{"compound": "Te2 Zr1", "space_group": "R3̄m", "method": "DFT-LDA", "lowest zone-centre optic mode frequency (negative when imaginary) [cm^-1]": 21.63}
{"compound": "Au3 Bi1 Sb2 Sn6", "space_group": "C2/m", "system": "-0.75% uniaxial deformation along [001]", "method": "hybrid DFT (HSE06)", "cell volume per atom [Å³/atom]": 26}
{"compound": "Pb3S2Se", "space_group": "P4/mmm", "method": "DFT (r2SCAN)", "calculated band gap [eV]": 0.6}
{"compound": "Ge1 Hg2 P4 Sn1", "space_group": "I4̄", "method": "LAK", "calculated band gap [eV]": 0.6}
{"compound": "Al1 Ga3 N3 Sb1", "space_group": "Cm", "system": "-1.2% isotropic strain within the (001) plane", "method": "PET-OMat-S (machine-learned potential)", "energy difference ΔE with respect to the unstrained lattice [meV per atom]": 2.157, "average in-plane stress (tensile positive) [GPa]": -1.987}
{"compound": "Ba2Cu3AgO4", "space_group": "C2/m", "method": "DFT (PBEsol)", "lowest zone-centre optic mode frequency (negative when imaginary) [cm^-1]": 25.90}
{"compound": "w-BN", "space_group": "P6₃mc", "system": "+0.5% isotropic strain within the (112̄0) plane", "method": "revM11", "calculated Eg^dir [eV]": 15.51, "experimental value": "BN (hexagonal (layered), P63/mmc): smallest direct gap 6.42 eV (film, 300 K, photocurrent excitation spectroscopy)"}
{"compound": "Rh1 Ti1 Zn1", "space_group": "P3̄m1", "method": "DFT (PBEsol)", "remark": "without LO-TO splitting", "maximum zone-center phonon frequency (no LO-TO splitting) [cm^-1]": 277}
{"compound": "NaInTe2", "space_group": "I-42d", "method": "DFT (PBEsol)", "remark": "without LO-TO splitting", "maximum zone-center phonon frequency (no LO-TO splitting) [cm^-1]": 172}
{"compound": "Al1 Sr2 Zn3", "space_group": "Cm", "method": "N12", "density of states within about 0.2 eV of the Fermi energy [states/eV per atom]": 0.553}
{"compound": "La2 Rh2 Sb1", "space_group": "Immm", "method": "DFT (PBEsol)", "cell volume per atom [Å³/atom]": 22}
{"compound": "zinc-blende MgSe", "space_group": "F-43m", "system": "+2.4% biaxial strain in the (111) plane, other dimensions held", "method": "r²SCAN+D3(BJ)", "remark": "without LO-TO splitting", "maximum zone-center phonon frequency (no LO-TO splitting) [cm^-1]": 262}
{"compound": "Al1 Na1 Se2 Sn1 Te2", "space_group": "C2", "method": "DFT (r2SCAN)", "calculated band gap [eV]": 1.9}
{"compound": "Hf1 O4 Zr1", "space_group": "P4̄2₁m", "method": "BLYP", "E_f [eV atom⁻¹]": -3.7}
{"compound": "Cd1 Hg1 Se2", "space_group": "Cm", "method": "Stillinger-Weber (force field)", "cell volume per atom [Å³/atom]": 28}
{"compound": "Ba1 Ga2 O4", "space_group": "P2₁", "method": "vdW-DF2", "E_f [eV atom⁻¹]": -2.4}